DFT results

crystal, symmetry, case, theory, result, experiment
Na2CuO2, C2/m, -, r²SCAN+U, magnetic moment per atom 0.00 μB/atom, -
CsK2Si2NH4F20, P2_1, -, r2SCAN, K0 9 GPa, -
La2Tc3O9, I23, -, HSE06, calculated bandgap 2.24 eV, -
Sr2TiVN4 (001), P4/nmm, -, r2SCAN, surface energy per unit area 0.71 J/m2, -
Al4Si4C7, R-3m, -, "diffusion Monte Carlo on cohesion (with LDA's fixed nodes, against r²SCAN)", DMC correction to E_coh 0.05 eV per atom, -
MgMnScO4, P4/nmm, -, r²SCAN+U, V/N 10.8 Å3/atom, -
NiFeO(PO4), Pnma, -, r²SCAN+U, formation energy from the elements -2.00 eV per atom, -
V2NiCuSi2, Pmn21, (011) surface, r2SCAN, surface energy per unit area 2.44 J/m2, -
cubic BaCoO3, -, -, r2SCAN, highest magnetic moment on any atom 2.39 μB; μ_0M_s 0.63 T; Fermi-level spin polarization magnitude 56 %; E(lowest non-FM order) − E(FM) 24 meV per magnetic atom, "BaCoO3 (P63/mmc): ordered moment = 0.53 μB (for Co, by neutron diffraction, on a powder)"
Ga2HfO5, C2/c, -, r2SCAN, V/N 10.7 Å3/atom, -
GdCoGe, P4/nmm, -, r2SCAN, K0 82 GPa, -
BaReO3 (210), Pm-3m, -, r2SCAN, surface energy per unit area 1.44 J/m2, -
MgScZr2O5N, P1, -, r2SCAN, V/N 12.0 Å3/atom, -
Cs2NaOsO6, Fmm2, -, r2SCAN, calculated density 5.62 g/cm3; energy above the lowest-energy combination of other phases 57 meV/atom; atomization energy per atom 4.15 eV per atom, -
MnAl2Sn, P4/nmm, -, r2SCAN, formation energy from the elements -0.13 eV per atom, -
MnAl5, P-62m, -, r2SCAN, V/N 14.9 Å3/atom, -
Nb2Ni3P4, C2/m, -, r²SCAN+rVV10, formation energy from the elements -0.76 eV per atom, -
Mg3Be4P4S, R-3m, -, HSE06, calculated lowest direct bandgap 3.12 eV, -
KFeS2, C2/c, -, r2SCAN, V/N 25.0 Å3/atom, volume = 24.80 Å³/atom (diffraction)
LiCr2Re2F15 (31-2), C2/c, -, r²SCAN+U, surface energy per unit area 0.58 J/m2, -
Mn2Au3Si, Fd-3m, -, r2SCAN, highest magnetic moment on any atom 3.53 μB; μ_0M_s 0.00 T; Fermi-level spin polarization magnitude 0.00 %; E(lowest non-FM order) − E(FM) -15 meV per magnetic atom, -
Y2Tc2O7, Fd-3m, -, r2SCAN, K0 202 GPa, -
Zn7FeScO10, R3m, -, LDA+U, turn angle per unit length of the magnetic spiral by the generalized Bloch theorem (GBT) 368 ° per nm, -
ordered Sc0.75Al0.25N, P-43m, -, r2SCAN, formation energy from the elements -1.70 eV per atom, -
Er8Mn3Mo5O28, C2, -, a test of r²SCAN+U's magnetic order (no splitting calculated), mean AM spin splitting at the HSE06 level 0.000 eV, -
ZrTiVMnGe2, Pmc2_1, -, r2SCAN, highest magnetic moment on any atom 3.20 μB; μ_0M_s 0.11 T; Fermi-level spin polarization magnitude 1 %, -
Al3C2N, R-3m, -, r2SCAN, V/N 10.9 Å3/atom, -
Sr3MgGeP4, Pc, -, r2SCAN, magnetic moment per atom 0.00 μB/atom, -
Fe2NiGa, P4/nmm, -, r2SCAN, highest magnetic moment on any atom 2.77 μB; μ_0M_s 1.31 T; Fermi-level spin polarization magnitude 27 %; E(lowest non-FM order) − E(FM) 53 meV per magnetic atom, "Fe2NiGa (inverse Heusler, Hg2CuTi type, F-43m): saturation moment per atom = 1.222 μB (SQUID magnetometry)"
GdHBr, R3m, -, r²SCAN+rVV10, calculated density 6.48 g/cm3; energy above the lowest-energy combination of other phases 203 meV/atom; atomization energy per atom 3.91 eV per atom; Fermi-level density of states 0.11 per eV per atom, -
ordered Hf0.5Zr1.5C, Pmn2_1, -, r2SCAN, formation energy from the elements -0.69 eV per atom, -
Mo4Si, P-4m2, -, r2SCAN, V/N 14.8 Å3/atom, -